Computed values

In experiments on CoTeMoO6 (P21212), the ordered moment is 3.59 μB (for Co, 2 K, powder neutron diffraction).
Q: What does rVV10 give for CoTeMoO6 [P21212] (remark: not the ground state)?
A: The largest spin moment on one atom is 2.557 μB.

Task: estimate the SCAN+rVV10 result for NiKCl3 [Pm-3m, #221] (with the lattice vectors of KHgCl3).
Answer: largest spin moment on one atom 1.728 μB

Q: What does DFT-r2SCAN give for CoZnMg2F8 [P-1, #2] ([100]–[001] shear strain: +2.25%)?
A: The largest spin moment on one atom is 2.766 μB, the energy relative to the unstrained cell is 1.448 meV/atom and the shear stress is 1.828 GPa.

Task: estimate the DFT-r2SCAN result for Sr4TiCoO8 [Cmmm].
Answer: largest spin moment on one atom 0.860 μB

Q: What does DFT-PBEsol give for PdCoSrO6 [P-31m, #162] ([0001] axis strained uniaxially by +1%)?
A: The largest spin moment on one atom is 1.132 μB and the uniaxial stress, positive in tension is 0.822 GPa.

In the lab, Co3P2O8 (P21/c) shows an ordered moment of 3.49 μB (single crystal, for Co, 4.2 K, single-crystal neutron diffraction).
Q: What does PBEsol+SOC give for Co3P2O8 [P-1, #2]?
A: The largest spin moment on one atom is 2.623 μB and the largest orbital moment on one atom, in size is 0.212 μB.

In experiments on FeBr3 (R-3), the ordered moment is 4.9 μB (single crystal, for Fe, 4.8 K, single-crystal neutron diffraction).
Q: What does LDA+U give for FeBr3 [R-3, #148]?
A: The largest spin moment on one atom is 3.883 μB.

Q: What does DFT-r2SCAN give for TlOsBr6 [R-3m, #166]?
A: The largest spin moment on one atom is 1.782 μB.

Task: estimate the DFT-HSE06 result for GdLiS2 [R-3m].
Answer: largest spin moment on one atom 6.862 μB

Experiment gives PtMn (P4/mmm) an ordered moment of 4.3 μB (for Mn, neutron diffraction).
Task: estimate the DFT (LDA) result for PtMn [P4/mmm].
Answer: largest spin moment on one atom 2.991 μB and orbital moment of the most magnetic element 0.073 μB

Task: estimate the DFT-r2SCAN result for FeLaKCl6 [P312, #149] (with the lattice vectors of KYFeCl6).
Answer: largest spin moment on one atom 3.604 μB

Measurements on Sr3Fe3Si2NbO14 (P321) find an ordered moment of 3.87 μB (for Fe, 1.8 K, neutron powder diffraction).
Task: estimate the DFT (LDA) result for langasite-type Sr3Fe3Si2NbO14 (120° magnetic order) (remark: doubtful: differences from other cells or methods may come from unequal k-meshes, smearings or other settings).
Answer: largest spin moment on one atom 3.790 μB

Q: What does DFT-HSE06 give for CrLi2NaF6 [R-3, #148]?
A: The largest spin moment on one atom is 2.863 μB.

Task: estimate the DFT-PBEsol result for Fe3N8 [R-3m, #166] (↑↑↓).
Answer: largest spin moment on one atom 0.952 μB, energy relative to the parallel start 51.93 meV per Fe atom, density of states within about 0.4 eV of the Fermi level 0.790 states/eV per atom and spin polarisation near the Fermi level -20.33 %

Task: estimate the AM05+U+SOC result for NbFeSr2O6 [C2/m, #12] ([010] axis strained uniaxially by -1.2%) (remark: not the ground state).
Answer: largest spin moment on one atom 4.289 μB and largest orbital moment on one atom, in size 0.016 μB

Q: What does DFT-HSE06 give for CoFeBi2O8 [Cmmm] (remark: doubtful: the run may have ended in a false, metastable or unconverged electronic or spin state)?
A: The largest spin moment on one atom is 2.490 μB.